First-principles data

At the Tersoff (force field) level, GeSi3 (space group Pmma) (+2% uniaxial strain along [100]) shows a volume of 21 Å3/atom.
According to HSE, trigonal BaLu2Se3 (space group P-3m1, #164) has a volume of 26 Å3/atom.
At the HSE level, tetragonal LaRhP (space group I4_1md, #109) (-0.8% uniaxial strain along [110]) shows a volume of 20 Å3/atom.
According to r²SCAN, rhombohedral BaLa2SnO6 (space group R3, #146) (+3% uniaxial strain along [0001]) has a volume of 17 Å3/atom.
According to BEEF-vdW, HfZrVNi (space group P4mm) (remark: doubtful) has a volume of 17 Å3/atom.
At the r²SCAN level, orthorhombic Ba2TiZrO6 (space group Amm2, #38) shows a volume of 14 Å3/atom.
At the GGA-PBEsol level, monoclinic Rh2Bi2SeS (space group P2_1, #4) shows a volume of 20 Å3/atom.
According to vdW-DF3-opt1, HgMoO4 (space group C2/c) (-2.4% biaxial strain in the (100) plane) has a volume of 13 Å3/atom. In experiments on unstrained HgMoO4 (C2/c), the volume is 13.58 Å³/atom (diffraction).
At the PET-OMat-S (machine-learned potential) level, tetragonal Y8Si5C (space group I-4, #82) shows a volume of 23 Å3/atom.
According to MACE-MPA-0 (machine-learned potential), tetragonal Sc2ZrCu3 (space group P4/mmm, #123) has a volume of 17 Å3/atom.
At the PET-OMAD-S (machine-learned potential) level, trigonal Al3NPAs (space group P3m1, #156) shows a volume of 18 Å3/atom.
According to GGA-PBEsol, tetragonal LaSO (space group I4/mmm, #139) has a volume of 20 Å3/atom. Measurements on LaSO (Cmce) find a volume of 19.43 Å³/atom (diffraction).
According to SevenNet-l3i5 (machine-learned potential), rhombohedral Ba3La4S9 (space group R3, #146) has a volume of 33 Å3/atom.
At the SCAN+rVV10 level, La4Au2Zn3Ag3 (space group Fmm2) shows a volume of 23 Å3/atom.
According to r2SCAN+SOC, rhombohedral Mo2Ru4AgAl (space group R-3m, #166) has a volume of 14 Å3/atom.
According to GGA-PBEsol, monoclinic InAuI2 (space group C2/m, #12) has a volume of 38 Å3/atom.
At the r²SCAN level, tetragonal Rh5Pt (space group P4/mmm, #123) shows a volume of 14 Å3/atom.
According to AM05, cubic TiIrCuAl (space group F-43m, #216) has a volume of 14 Å3/atom.
At the HSE level, tetragonal HfZrZnIn (space group I4/mmm, #139) shows a volume of 20 Å3/atom.
According to HSE, rhombohedral Ga2Al3P2Sb3 (space group R3m, #160) has a volume of 25 Å3/atom.
At the SevenNet-0 (machine-learned potential) level, NaCuHgSnSe4 (space group I-4) (-1.2% biaxial strain in the (110) plane) shows a volume of 28 Å3/atom.
According to HSE06+D3(BJ), trigonal SnPtS2Se2 (space group P-3m1, #164) (+1% biaxial strain in the (0001) plane) has a volume of 21 Å3/atom.
According to vdW-DF-cx, orthorhombic ruthenium diboride has a volume of 9 Å3/atom. Experiment gives it a volume of 8.97 Å³/atom (diffraction).
At the LDA level, rhombohedral ordered PbS0.5Se0.5 (space group R-3m, #166) shows a volume of 26 Å3/atom.
According to LDA, rhombohedral Y6SbO12 (space group R-3, #148) has a volume of 13 Å3/atom.
According to r2SCAN+rVV10, tetragonal Ag3TiAl4 (space group P4/mmm, #123) has a volume of 16 Å3/atom.
According to PET-OMat-S (machine-learned potential), CeCuAl3 (space group Fmm2) has a volume of 19 Å3/atom.
According to GGA-PBEsol, Mg6In2N (space group P4/mmm) has a volume of 19 Å3/atom.
At the GGA-PBEsol level, Zn2SiO4 (space group I-42m) shows a volume of 12 Å3/atom. As measured, Zn2SiO4 (R-3) has a volume of 12.42 Å³/atom (diffraction).
At the PET-MAD-S 1.6+D3(BJ) (machine-learned potential) level, tetragonal KRbLiVTe4 (space group I-4, #82) shows a volume of 36 Å3/atom.
According to optB88-vdW, rhombohedral MgHg4SeTe4 (space group R3m, #160) has a volume of 36 Å3/atom.
According to LDA, tetragonal AuNi5Sn2 (space group I4/mmm, #139) has a volume of 13 Å3/atom.